DFT results

HSE06 run on ThNCl [#129] finished: computed band-gap energy = 3.49 eV; vs measured: band gap = 3.79 eV (UV-vis diffuse reflectance)
r²SCAN run on In2GaAlP4 [I-4] finished: density = 4.09 g/cm3, energy relative to the most stable decomposition products = 7 meV atom⁻¹, cohesion energy = 3.60 eV/atom
r²SCAN run on K2MoO3F2 [#33] finished: lowest eigenvalue of the piezoelectric strain tensor d_3jk (field along polar axis 3) = -9.1 pC/N, maximum thickness-shear electromechanical coupling coefficient k² = 7.3 %, highest e31,f of a substrate-clamped film = 0.48 C m⁻², largest ratio of the squared effective piezoelectric coefficient e31,f to the absolute permittivity = 2.8 GPa
perturbation theory (r2SCAN) run on Hg3AsS4Cl [#186], temperature: 300, bands: hse06, carriers: electrons, doping: 19 finished: ion-clamped dielectric constant passed to AMSET = 6.9
evGW0 from r2SCAN run on BaTeI [#14] finished: evGW0 direct band gap = 2.12 eV
r2SCAN+rVV10 run on SmOCl [#166] (remark: 4f moments left out) finished: net spin moment = 0.00 μB per atom
PBE, from the optical spectrum run on Ta2BS2 [#164], wavelength: 633, thickness: 10 finished: conduction-electron plasma energy = 3.80 eV
r2SCANh run on LiAlSiS4 [#5] finished: average volume per atom = 20.8 Å^3/atom
r²SCAN run on Ca2Mg5Pd3 [#127] finished: net spin moment = 0.00 μB per atom
PBE run on HfVGaC [P-6m2] finished: average volume per atom = 14.2 Å^3/atom
r2SCAN+rVV10 with independent particles and HSE06's gap, at 589 nm run on CsAgO2 [#63] finished: double refraction at 589 nm (if that is longer than the direct-gap wavelength) = 0.703, real part of the refractive index at 589 nm (provided the direct gap exceeds the photon energy) = 2.09
r²SCAN run on InTaSe2 [#187] finished: ΔHf = -0.71 eV/atom
r²SCAN run on AcBiO2Se [#8] finished: average volume per atom = 21.5 Å^3/atom
PBEsol run on Cu2PSe4 [I-42m] finished: ω_log = 11.3 meV, λL (clean limit) = 95 nm, clean-limit coherence length = 76 nm, relative width of the superconducting gap distribution on the Fermi surface = 20 %, product λ⟨ω²⟩ of EPC constant and mean square phonon frequency = 246 meV²
r2SCAN+rVV10 run on Pb2(CO3)F2 [#8] finished: ΔHf = -1.89 eV/atom
a learned potential, which relaxed it where DFT didn't run on Mg3GaSe4 [#166] finished: MLIP-relaxed volume = 20.17 Å^3/atom, MLFF formation energy at the MLFF-optimized geometry = -1.195 eV/atom, MLIP hull distance at the MLIP-optimized geometry = 124 meV atom⁻¹